{"formula": "Sc2BiAs", "sg": "R-3m, No. 166", "xc": "r2SCAN+rVV10", "calculated band-gap energy [eV]": 0.0}
{"formula": "scheelite-type CaMoO4", "lab value": "band gap 4.5 eV (tetragonal scheelite, single crystal, optical absorption)", "xc": "r2SCANh", "calculated band-gap energy [eV]": 4.7}
{"formula": "BaZnSb2", "sg": "Pnma, No. 62", "xc": "r2SCAN", "calculated band-gap energy [eV]": 0.0}
{"formula": "Zn2SiSe4", "sg": "I-42m, No. 121", "xc": "HSE06", "calculated band-gap energy [eV]": 3.0}
{"formula": "In7AlAs8", "sg": "F-43m, No. 216", "xc": "HSE06", "calculated band-gap energy [eV]": 0.7}
{"formula": "AlTa2O6", "sg": "P4_2/mnm, No. 136", "xc": "r2SCANh", "calculated band-gap energy [eV]": 1.4}
{"formula": "SrSmAlO4", "sg": "I4mm, No. 107", "xc": "HSE06", "remark": "4f levels left out", "calculated band-gap energy [eV]": 4.9}
{"formula": "Ti2Cu3", "sg": "I4/mmm", "xc": "r2SCAN", "calculated band-gap energy [eV]": 0.0}
{"formula": "stannite-type Cu2HgSiTe4", "xc": "HSE06", "calculated band-gap energy [eV]": 0.8}
{"formula": "PbTi2O6", "sg": "P-31m, No. 162", "xc": "B3LYP", "calculated band-gap energy [eV]": 2.6}
{"formula": "LiBeAs", "sg": "P4/nmm, No. 129", "xc": "r2SCAN", "calculated band-gap energy [eV]": 1.4}
{"formula": "Si2Te", "sg": "P2/c, No. 13", "xc": "optB86b-vdW", "calculated band-gap energy [eV]": 0.0}
{"formula": "ZnTe6O13", "sg": "R-3", "xc": "DD-r2SCANH with spin-orbit coupling", "calculated band-gap energy [eV]": 4.8}
{"formula": "RbThF5", "sg": "Pbcm, No. 57", "xc": "HSE06", "calculated band-gap energy [eV]": 8.8}
{"formula": "Ti4Ni3", "sg": "R-3, No. 148", "xc": "r2SCAN", "calculated band-gap energy [eV]": 0.0}
{"formula": "NdAlTeO6", "sg": "P-31c, No. 163", "xc": "HSE06", "remark": "4f levels left out", "calculated band-gap energy [eV]": 5.6}
{"formula": "K2VS2F", "sg": "P-3m1", "xc": "HSE06", "calculated band-gap energy [eV]": 1.7}
{"formula": "Mg2TiO2(BO3)", "sg": "Pbam, No. 55", "xc": "HSE06", "calculated band-gap energy [eV]": 2.8}
{"formula": "HgCdSeS", "sg": "R3m, No. 160", "xc": "HSE06", "calculated band-gap energy [eV]": 0.7}
{"formula": "TiW", "sg": "Fd-3m, No. 227", "xc": "r2SCAN", "calculated band-gap energy [eV]": 0.0}
{"formula": "Mg2AsN3", "sg": "Cmc2_1, No. 36", "xc": "HSE06", "calculated band-gap energy [eV]": 4.0}
{"formula": "ScTi2O5", "sg": "C2/c, No. 15", "xc": "PBEsol", "calculated band-gap energy [eV]": 0.0}
{"formula": "BaCdSbF", "sg": "P4/nmm, No. 129", "xc": "r2SCAN", "calculated band-gap energy [eV]": 0.6}
{"formula": "Y6PoO12", "sg": "R-3, No. 148", "xc": "DD-r2SCANH with spin-orbit coupling", "calculated band-gap energy [eV]": 3.7}